How well do first-principles methods describe Mg54Ag17 (Immm)?

Volume: calculated: DFT-r2SCAN 20.38 Å³/atom | expt.: 20.89 Å³/atom (diffraction)